First-principles data

crystal & symmetry & case & method & result \\
\hline
orthorhombic CuAsTe & Pnma & (100) slab & PBEsol & surface energy γ 0.40 J/m² \\
orthorhombic Sc$_{2}$TeSe$_{2}$ & Immm & pH: 7 & a Pourbaix diagram (r2SCAN+rVV10, with tabulated energies of ions and oxides) & Pourbaix decomposition energy at pH 7 and 1.23 V 4.29 eV atom⁻¹; fraction of non-O, non-H atoms dissolved or released as gas at pH 7 and 1.23 V 40 %; volume of oxygen-bearing solid decomposition products relative to the original volume at 1.23 V and pH 7 0.8 \\
tetragonal Ag$_{2}$BeSnTe$_{4}$ & I-4 & gap: HSE06, wavelength: 589, thickness: 500 & an independent-particle absorption spectrum with spin-orbit coupling (r2SCAN, with HSE06's shift) & theoretical absorption onset relative to the band gap with spin–orbit coupling 0.21 eV; refractive index at 589 nm including spin-orbit coupling 3.28; Δn (589 nm, with SOC) 0.665 \\
triclinic BiCoO(AsO$_{4}$) & P-1 & - & HSE06 & theoretical minimum direct band gap 3.99 eV \\
triclinic KScHBP$_{2}$O$_{9}$ & P-1 & - & r²SCAN & electronic contribution to the dielectric constant from r2SCAN 2.64 \\
Zn5TeS4 & I-4m2 & - & HSE06 & theoretical minimum direct band gap 2.25 eV; theoretical energy gap including spin-orbit interaction 2.01 eV \\
monoclinic Cu$_{3}$HgTe$_{2}$ & C2/m & (20-5) slab & r2SCAN+rVV10 & workfunction 4.99 eV \\
monoclinic Zr$_{24}$RuW$_{7}$N$_{48}$ & Cm & - & r²SCAN & theoretical electronic band gap 0.74 eV \\
orthorhombic AuCd$_{7}$Sb$_{16}$ & I222 & (010) slab & r2SCAN+rVV10 & workfunction 4.57 eV \\
hexagonal LaRh$_{6}$AlGe$_{3}$ & P-6m2 & - & r²SCAN & enthalpy of formation -0.82 eV atom⁻¹ \\
V4Zn5 & I4/mmm & - & r²SCAN & ρ 7.13 g/cc; energy relative to competing phases 17 meV per atom; energy of cohesion 2.98 eV atom⁻¹; N(E$_{F}$) 0.55 per eV per atom \\
KCa26O27 & Fm-3m & - & r2SCAN0 & enthalpy of formation -3.08 eV atom⁻¹ \\